Computed values

Crystal & Space group & Case & Theory & Remark & Result & experimental value \\
\hline
Ga$_{2}$NiTa$_{3}$Hf$_{3}$ & #189 & - & r²SCAN & - & ΔH$_{f}$ -0.34 eV atom⁻¹ & - \\
BaP$_{3}$ & #12 & - & r2SCAN+rVV10 & - & calculated band gap 0.06 eV & - \\
LuO$_{2}$H & #62 & - & HSE & - & calculated lowest direct bandgap 6.62 eV; calculated density 9.21 g/cm³ & - \\
KB$_{3}$O$_{5}$ & #9 & - & GGA-PBE & - & atomic volume 14.4 Å³ per atom & - \\
BiSmBa$_{2}$O$_{6}$ & #14 & - & GGA-PBE & - & atomic volume 16.8 Å³ per atom & - \\
1T-LiTiS2 & P-3m1 & - & r²SCAN & - & rigidity modulus 47.5 GPa; elastic modulus 113 GPa & - \\
K2NiF4-type RuBa$_{2}$O$_{4}$ & - & - & r²SCAN & - & ΔH$_{f}$ -2.30 eV atom⁻¹ & - \\
TlPd$_{2}$Sr & #166 & treated as non-magnetic & r²SCAN & - & ΔH$_{f}$ -0.53 eV atom⁻¹ & - \\
CoSc$_{3}$C$_{4}$ & #71 & - & r²SCAN & - & ΔH$_{f}$ -0.54 eV atom⁻¹ & - \\
Mg2MnPBr3 & Pmm2 & - & r²SCAN & - & highest magnetic moment on any atom 3.78 Bohr magnetons; net magnetization 0.00 T; E(lowest non-FM order) − E(FM) -544.3 meV per magnetic atom & - \\
RuTaGe & #189 & - & GGA-PBE & - & atomic volume 15.6 Å³ per atom & - \\
Ca3NiMnO6 & R-3c & - & r²SCAN & the magnetic order is undecided & highest magnetic moment on any atom 2.46 Bohr magnetons; net magnetization 0.09 T; E(lowest non-FM order) − E(FM) -18 meV per magnetic atom & ordered moment = 2.2 μB (for Mn, neutron powder diffraction) \\
Ca$_{2}$Ba$_{2}$As$_{2}$O & #139 & - & r2SCAN+rVV10 & - & calculated lowest direct bandgap 0.76 eV & - \\
BeY$_{2}$SrO$_{5}$ & #140 & - & GGA-PBE & - & ΔH$_{f}$ -3.17 eV atom⁻¹ & - \\
Cu$_{5}$Ca$_{2}$Na$_{2}$O$_{10}$ & #12 & - & r²SCAN & - & calculated density 4.30 g/cm³; cohesive energy 4.28 eV atom⁻¹; D(E$_{F}$) 0.20 per eV per atom & - \\
SbAsCl5F3 & Cm & - & r2SCAN+D4 & - & atomic volume 25.4 Å³ per atom & - \\
Fe$_{2}$Mn$_{2}$La$_{4}$O$_{11}$ & #1 & - & r²SCAN & - & atomic volume 12.7 Å³ per atom & - \\
Cu$_{3}$CsSe$_{2}$ & #164 & - & GGA-PBE & - & calculated density 4.30 g/cm³; decomposition energy (negative if stable) -15 meV atom⁻¹; cohesive energy 3.22 eV atom⁻¹ & - \\
ZnBiO$_{2}$Br & #99 & - & HSE & - & calculated lowest direct bandgap 3.97 eV & - \\
K2SrOs2O7 & I4/mmm & - & r²SCAN & - & magnetic moment per atom 0.00 Bohr magnetons per atom & - \\
BaPdI$_{4}$O$_{12}$ & #1 & - & r²SCAN & - & calculated density 5.15 g/cm³; decomposition energy (negative if stable) -6 meV atom⁻¹; cohesive energy 3.24 eV atom⁻¹ & - \\
cubic SrMoO3 & Pm-3m & j: 0.25, double counting: following, kelvin: 600 & PBEsol+DMFT at 600 K with J = 0.25 eV & - & magnetic-ion contribution to the states at the poorer edge of the DMFT gap (0 if there is no gap or a wide band sets it) 0.0 % & - \\
KClO$_{4}$ & #121 & - & GGA-PBE & - & magnetic moment per atom 0.00 Bohr magnetons per atom & - \\
TaOsNa$_{2}$O$_{6}$ & #14 & - & r2SCAN+rVV10 & - & calculated density 7.57 g/cm³; decomposition energy (negative if stable) 8 meV atom⁻¹; cohesive energy 5.83 eV atom⁻¹; D(E$_{F}$) 0.05 per eV per atom & - \\
LuLaCl$_{6}$ & #149 & - & r2SCAN0 & - & magnetic moment per atom 0.00 Bohr magnetons per atom & - \\
Sn$_{2}$CaAs$_{2}$ & #166 & - & r2SCAN+rVV10 & - & atomic volume 25.9 Å³ per atom & - \\
CaLiH$_{3}$ & #62 & - & r²SCAN & - & ΔH$_{f}$ -0.57 eV atom⁻¹ & - \\
BaRh4Ge4 & I4/m & - & r²SCAN & - & ΔH$_{f}$ -0.60 eV atom⁻¹ & - \\
cubic NbMgF$_{6}$ & - & - & r²SCAN & - & atomic volume 15.5 Å³ per atom & - \\
Zr$_{3}$N$_{2}$Se$_{2}$Br$_{2}$ & #166 & - & HSE & - & calculated band gap 0.79 eV & - \\
Mn$_{6}$Th$_{4}$Ge$_{4}$C$_{3}$ & #47 & - & r²SCAN & the magnetic order is undecided & magnetic moment per atom 0.04 Bohr magnetons per atom & - \\
LaCo2 & R3m & - & r²SCAN & - & atomic volume 16.8 Å³ per atom & - \\